First-principles data

We ran optB86b-vdW on double perovskite barium magnesium tungstate [Fm$\bar{3}$m, cubic] and found that its a-axis lattice constant is 8.111 angstrom. Measurements on Ba2MgWO6 (Fm-3m) find a = 8.108 Å (diffraction).
We ran DFT-LDA on lithium calcium hexafluoroaluminate (LiCAF) and found that its a-axis lattice constant is 4.900 angstrom and its cell parameter along the c axis is 9.482 angstrom. Experimentally, LiCaAlF6 (P-31c) has a = 5, c = 9.65 Å (single crystal).
We ran HSE on inverse spinel NFO [Imma, orthorhombic] and found that its a-axis lattice constant is 5.915 angstrom, its unit cell dimension b is 5.893 angstrom and its cell parameter along the c axis is 8.304 angstrom.
We ran LAK on Heusler SnTiCo$_2$ [Fm$\bar{3}$m, cubic] and found that its a-axis lattice constant is 6.176 angstrom. In experiments on it, a = 6.077 Å (Heusler).
We ran GGA-PBE on Al$_2$NiY [Cmcm, orthorhombic] and found that its a-axis lattice constant is 4.051 angstrom, its unit cell dimension b is 10.292 angstrom and its cell parameter along the c axis is 6.879 angstrom.
We ran HSE06+D3 on TaFe2 [P63/mmc] and found that its a-axis lattice constant is 4.881 angstrom and its cell parameter along the c axis is 7.919 angstrom. Measurements on it find a = 4.8, c = 7.84 Å (MgZn2 type (C14)).
We ran r2SCAN+D4 on LiBH$_4$ (lithium tetrahydroborate) [Pnma, orthorhombic] and found that its a-axis lattice constant is 7.046 angstrom, its unit cell dimension b is 4.347 angstrom and its cell parameter along the c axis is 6.555 angstrom.
When rock-salt rubidium fluoride [Fm$\bar{3}$m, cubic] is calculated with HSE, the a-axis lattice constant is 5.692 angstrom. As measured, it has a = 5.64 Å (298 K).
When CrB-type niobium monoboride is calculated with r²SCAN, the a-axis lattice constant is 3.299 angstrom, the unit cell dimension b is 8.744 angstrom and the cell parameter along the c axis is 3.166 angstrom. In the lab, it shows a = 3.298, b = 8.724, c = 3.166 Å (diffraction, on the paper's own axes).
When rock-salt tin monotelluride [Fm$\bar{3}$m, cubic] is calculated with PBE+D3, the a-axis lattice constant is 6.306 angstrom. Experiment gives it a = 6.3 Å (rock salt).
We ran r2SCANh on AlLiSi$_2$O$_6$ [C2/c, monoclinic] and found that its a-axis lattice constant is 9.472 angstrom, its unit cell dimension b is 8.365 angstrom, its cell parameter along the c axis is 5.208 angstrom and its β is 110.41 deg. Experimentally, it has a = 9.474, b = 8.39, c = 5.219 Å (powder, 295 K, X-ray diffraction, on the paper's own axes).
We ran r2SCAN-L on D023 zirconium trialuminide and found that its a-axis lattice constant is 3.990 angstrom and its cell parameter along the c axis is 17.190 angstrom. When it is measured, a = 3.999, c = 17.283 Å (diffraction).
When Fe2P [P-62m] is calculated with GGA-PBE, the a-axis lattice constant is 5.800 angstrom and the cell parameter along the c axis is 3.430 angstrom. In experiments on Fe2P (P-62m), a = 5.852, c = 3.453 Å.
We ran vdW-DF3-opt2 on Ti$_3$O$_5$(OH)$_2$ (trititanic acid) [C2/m, monoclinic] and found that its a-axis lattice constant is 15.915 angstrom, its unit cell dimension b is 3.736 angstrom, its cell parameter along the c axis is 9.436 angstrom and its β is 98.61 deg.
When MnPSe$_3$ (manganese phosphorus triselenide) [R$\bar{3}$, rhombohedral] is calculated with GGA-PBEsol, the a-axis lattice constant is 6.273 angstrom and the cell parameter along the c axis is 20.093 angstrom. Experimentally, MnPSe3 (R-3) has a = 6.394, c = 20.019 Å (100 K).
When tetragonal thallium indium ditelluride is calculated with SCAN, the a-axis lattice constant is 8.608 angstrom and the cell parameter along the c axis is 7.243 angstrom. As measured, TlInTe2 (I4/mcm) has a = 8.494 Å.
When KTP-type thallium titanyl phosphate is calculated with GGA-PBEsol, the a-axis lattice constant is 12.926 angstrom, the unit cell dimension b is 6.478 angstrom and the cell parameter along the c axis is 10.580 angstrom. In experiments on TlTiO(PO4) (Pna21), a = 12.906, b = 6.468, c = 10.519 Å (293 K, diffraction, on the paper's own axes).
When Sn$_2$P$_2$Se$_6$ (tin selenohypodiphosphate) [P2$_1$/c, monoclinic] is calculated with DFT-LDA, the a-axis lattice constant is 6.738 angstrom, the unit cell dimension b is 7.542 angstrom, the cell parameter along the c axis is 11.348 angstrom and the β is 124.80 deg. Experiment gives it a = 6.808, b = 7.682, c = 11.667 Å (single crystal, 293 K, single-crystal X-ray diffraction, on the paper's own axes).
When Pd$_3$Li$_2$B [P4$_3$32, cubic] is calculated with HSE06+D3, the a-axis lattice constant is 6.651 angstrom. Experimentally, Pd3Li2B (P4332) has a = 6.753 Å.
We ran r2SCAN+D4 on CsTi3Bi5 [P6/mmm] and found that its a-axis lattice constant is 5.788 angstrom and its cell parameter along the c axis is 9.565 angstrom.
When rutile titania is calculated with revPBE, the a-axis lattice constant is 4.676 angstrom and the cell parameter along the c axis is 2.975 angstrom. In experiments on TiO2 (P42/mnm), a = 4.59 Å (tP6).
When ZrCl4 [P2/c] is calculated with GGA-PBEsol, the a-axis lattice constant is 6.617 angstrom, the unit cell dimension b is 7.773 angstrom, the cell parameter along the c axis is 6.213 angstrom and the β is 107.21 deg. Experimentally, it has a = 6.361, b = 7.407, c = 6.256 Å (X-ray diffraction, on the paper's own axes).
We ran HSEsol on Ba3NiSb2O9 [P63mc] and found that its a-axis lattice constant is 5.739 angstrom and its cell parameter along the c axis is 14.169 angstrom. As measured, it has a = 5.837, c = 14.392 Å (hexagonal elpasolite, X-ray diffraction).
When Ruddlesden–Popper Ti$_2$Sr$_3$O$_7$ is calculated with PBE+D3, the a-axis lattice constant is 3.904 angstrom and the cell parameter along the c axis is 20.315 angstrom. In the lab, it shows a = 3.899, c = 20.315 Å (295 K, powder XRD).